Simulation summary

Mg2GeO4 (I-42m) was studied in B1WC, where its calculated Eg equals 5.10 eV. Measurements on Mg2GeO4 (spinel, Fd-3m) find an optical gap of 5.1 eV (film, spectroscopic ellipsometry).
ThCr2Si2-type Co2LaP2 (external pressure of 4 GPa) was studied in HSE06, where its magnetic moment per atom equals 0.33 μB/atom. Measurements on Co2LaP2 (I4/mmm) at ambient pressure find a saturation moment per atom of 0.16 μB.
SiC (P3m1, trigonal) (under biaxial strain of +3% in the (11-20) plane, other dimensions fixed) was studied in Tersoff (force field) (remark: without LO-TO splitting), where its highest-frequency Γ mode without LO–TO splitting equals 952 cm-1. Experiment gives unstrained SiC (3-layer polytype, F-43m) a highest zone-centre phonon of 795 cm⁻¹ (Raman).
Within r²SCAN, GaWS4 (C2/m, monoclinic) is found to have a mean Ga–neighbor distance (5 nearest neighbors) of 2.376 Å.
Within PBEsol, Ag8Ge (I4/mmm, tetragonal) is found to have a single-crystal elastic constant C33 of 138.1 GPa, a single-crystal elastic constant C44 of 47.46 GPa, a highest Gamma-point phonon wavenumber of the calculated cell of 153.6 cm-1, a VRH Poisson's ratio of 0.380, a longitudinal acoustic velocity (polycrystalline average) of 3.868 km s⁻¹ and a S-wave velocity of the polycrystalline material of 1.701 km s⁻¹.
SnMgLi2Se2Te2 (C2, monoclinic) was studied in r2SCAN+rVV10, where its enthalpy of formation equals -0.92 eV atom⁻¹.
Within PBEsol, Cu2ZnSiSe2Te2 (Fmm2) (+2% uniaxial strain along [001]) is found to have a total energy per atom referenced to zero strain of 1.390 meV/atom and a stress along the uniaxial loading direction (positive for tension) of 0.977 GPa.
Zn3Si (Pmm2, orthorhombic) was studied in r²SCAN, where its enthalpy of formation equals 0.27 eV atom⁻¹.